{"formula": "Ca2Ga3Si", "sg": "Cm", "xc": "hybrid DFT (HSE06)", "V/N [Å³ per atom]": 21.1}
{"formula": "dibismuth tritelluride", "sg": "R-3c, no. 167", "xc": "DFT (LDA)", "V/N [Å³ per atom]": 36.7, "lab value": "Bi2Te3 (R-3m): volume = 33.87 Å³/atom (diffraction)"}